{"formula": "Tl3ZnCl5", "sg": "I4/mcm", "xc": "GGA-PBEsol", "calculated band gap [eV]": 3.1}
{"formula": "lonsdaleite silicon", "xc": "GGA-PBE", "calculated band gap [eV]": 0.4, "experiment": "band gap = 1.2 eV (4-layer polytype, optical transmission)"}
{"formula": "ZrSSe", "sg": "P3m1", "xc": "LDA", "calculated band gap [eV]": 0.3, "experiment": "ZrSSe (P-3m1): band gap = 1.46 eV (single crystal, n-type, approximate)"}
{"formula": "GeSiN2O", "sg": "Cc", "case": "-1% uniaxial strain along [010]", "xc": "HSE06@PBE", "calculated band gap [eV]": 5.4}
{"formula": "MnCuPd2", "sg": "Pmmm", "xc": "GGA-PBEsol", "remark": "not the ground state", "calculated band gap [eV]": 0.0}
{"formula": "TiCo3Al2", "sg": "P-3m1", "xc": "GGA-PBE", "calculated band gap [eV]": 0.0}
{"formula": "Sn3Nb3C4Ge2", "sg": "P3m1", "xc": "LDA", "calculated band gap [eV]": 0.0}
{"formula": "AuAgIn6", "sg": "R-3m", "case": "on the lattice of AuAgHg6", "xc": "GGA-PBE", "calculated band gap [eV]": 0.0}